Calculated properties

Q: What does GGA-PBE give for Ag₂PdO₂ (Immm, #71) (under 8 GPa pressure) (remark: without LO-TO splitting)?
A: The highest Γ-point phonon frequency is 471 cm-1.

Q: What does GGA-PBEsol give for Li₃Cu₃PAs (P3m1, #156) (-1% [11̄00] uniaxial strain)?
A: The D(E) averaged from about 0.2 eV below to about 0.2 eV above EF is 0.067 states/eV per atom, the strain energy is 0.276 meV per atom and the applied uniaxial stress (σ > 0 for tension) is -0.888 GPa.

Task: estimate the PET-OMat-S+D3(BJ) (machine-learned potential) result for NaRuO2 (R-3m) (-3% uniaxial strain along [0001]).
Answer: lowest zone-center optical phonon frequency (negative if imaginary) 194.8 cm-1

Task: estimate the HSE06@PBE result for ordered Cd₀.₅Zn₀.₅Se (P4̄m2, #115) (+2% biaxial strain parallel to (001)).
Answer: theoretical direct band gap 1.649 eV
When unstrained Cd0.5Zn0.5Se (alloy, F-43m) is measured, the band gap is 2.1 eV (experimental value quoted from Adachi's 2009 compilation).

Task: estimate the MACE-MPA-0 (machine-learned potential) result for SrSc2TiO6 (R32) (remark: without LO-TO splitting).
Answer: highest Γ-point phonon frequency 729 cm-1

Task: estimate the vdW-DF-cx result for RbGaH4 (I-4m2) (+4.5% shear strain between [001] and [110]).
Answer: hole effective mass (harmonic mean over directions) 0.989 mₑ

Q: What does GGA-PBEsol give for AgNO₃ (R3c, #161)?
A: The second-order elastic constant C44 is 11.09 GPa, the Poisson's ratio νH in the Hill approximation is 0.349, the polycrystalline longitudinal sound velocity is 3.078 km s⁻¹, the speed of sound (shear waves, polycrystal) is 1.482 km s⁻¹ and the Debye temperature from elastic constants is 212.6 K.

Q: What does SevenNet-0 (machine-learned potential) give for AlH3 (Pnnm)?
A: The average volume per atom is 10 Å^3/atom.
In the lab, it shows a volume of 9.52 Å³/atom (293 K, diffraction).

Q: What does vdW-DF-cx give for Sc₂InN₃ (P3̄m1, #164)?
A: The theoretical bandgap energy is 1.0 eV.

Q: What does GGA-PBE give for ζ′-Au₅Sn (-1.5% [11̄00] uniaxial strain)?
A: The D(E) averaged from about 0.2 eV below to about 0.2 eV above EF is 0.283 states/eV per atom, the strain energy is 0.581 meV per atom and the applied uniaxial stress (σ > 0 for tension) is -0.863 GPa.

Task: estimate the SevenNet-l3i5 (machine-learned potential) result for FeTaS₄ (Cmmm, #65).
Answer: average volume per atom 18 Å^3/atom

Q: What does r²SCAN give for a 2D slab of Ge₂Sb₂S₅?
A: The average in-plane Young's modulus Y2D is 146.0 N/m.

Q: What does LDA give for Cd₆S₃SeTe₂ (P3m1, #156) (+3% biaxial strain parallel to (112̄0))?
A: The strain energy is 11.77 meV per atom and the mean biaxial stress (tension positive) is 2.387 GPa.

Q: What does PBE+U give for Eu₂Au₂Pb (P4/mbm, #127)?
A: The average volume per atom is 28 Å^3/atom.

Q: What does GGA-PBE give for ordered LiTa₀.₅Nb₀.₅O₃ (R3, #146) (-2.4% biaxial strain parallel to (0001))?
A: The strain energy is 9.029 meV per atom and the mean biaxial stress (tension positive) is -5.664 GPa.

Task: estimate the MACE-MPA-0 (machine-learned potential) result for 3R-AgInO₂.
Answer: average volume per atom 16 Å^3/atom
In experiments on AgInO2 (R-3m), the volume is 14.63 Å³/atom (diffraction).

Q: What does LDA give for BiFe2AlO6 (R3)?
A: The conduction-band effective mass is 1.62 mₑ.

Q: What does GGA-PBE give for Li₂SrMgP₂O₈ (P3̄, #147) (remark: without LO-TO splitting)?
A: The highest Γ-point phonon frequency is 1051 cm-1.

Q: What does PET-MAD-S 1.6+D3(BJ) (machine-learned potential) give for Y3Sc2InN6 (Pm) (+1.8% shear strain between [100] and [010])?
A: The strain energy is 1.580 meV per atom and the shear stress is 2.196 GPa.

Q: What does r²SCAN give for Fe (Im-3m) (-1.6% biaxial strain in the (001) plane)?
A: The net magnetization is 2.3 Bohr magnetons per atom.
In experiments on unstrained Fe (bcc, Im-3m), the saturation moment per atom is 2.2 μB.

Q: What does PET-OMAD-S (machine-learned potential) give for Cd2HgSe3 (I-4m2)?
A: The average volume per atom is 28 Å^3/atom.

Task: estimate the PET-MAD-S 1.6 (machine-learned potential) result for Y2Sc5N7 (R-3m).
Answer: bulk modulus B0 175 GPa

Q: What does PBE+D3(BJ) give for AlB₆Sb₇ (Fmm2, #42)?
A: The average volume per atom is 22 Å^3/atom.

Q: What does HSE06@PBE give for Mg₂PBr (P6̄m2, #187) ([11̄00], [112̄0] shear strain component = +1.5%)?
A: The theoretical direct band gap is 1.622 eV.

Task: estimate the MACE-MPA-0 (machine-learned potential) result for TiMo (R3̄m, #166).
Answer: total-energy difference E − E_Cmmm 226.3 meV per atom

Task: estimate the GGA-PBE result for ordered Sn₀.₅Ge₀.₅Se (R3̄m, #166) ([112̄0], [11̄00] shear strain component = +1.8%).
Answer: mean NN distance 2.878 angstrom, smallest first-neighbour distance of tin 2.985 angstrom and longest Sn bond length in the first coordination shell 3.013 angstrom

Q: What does r²SCAN give for zinc-blende Si₀.₅Ge₀.₅?
A: The polycrystalline longitudinal sound velocity is 6.575 km s⁻¹, the speed of sound (shear waves, polycrystal) is 4.014 km s⁻¹ and the Debye temperature from elastic constants is 474.9 K.

Q: What does GGA-PBEsol give for Sr2ZrRuO6 (I4/m) (+0.8% uniaxial strain along [001])?
A: The strain averaged over the two transverse directions is -0.215 %.

Q: What does TPSS give for fcc Au?
A: The second-order elastic constant C44 is 41.25 GPa, the Poisson's ratio νH in the Hill approximation is 0.422, the polycrystalline longitudinal sound velocity is 3.283 km s⁻¹, the speed of sound (shear waves, polycrystal) is 1.207 km s⁻¹ and the Debye temperature from elastic constants is 157.3 K.
In experiments on Au (Fm-3m), the C44 is 42 GPa (cubic, single crystal, 296.5 K), the Poisson's ratio is 0.44 (293 K), the longitudinal speed of sound is 3240 m/s, or 3.24 km/s (293 K, hard-drawn), the transverse speed of sound is 1.2 km/s (polycrystal, 295 K) and the Debye temperature is 162 K (fcc).

Task: estimate the PET-OMAD-S (machine-learned potential) result for ZrW₃Si₄ (Pmm2, #25) (+1% [010] uniaxial strain).
Answer: average volume per atom 15 Å^3/atom

Task: estimate the PET-OMat-S (machine-learned potential) result for MnCr₂CoB₂ (Cm, #8).
Answer: lowest zone-center optical phonon frequency (negative if imaginary) 176.3 cm-1

Q: What does GGA-PBE give for LaCo₂As₂ (I4/mmm, #139)?
A: The formation enthalpy is -0.8 eV atom⁻¹.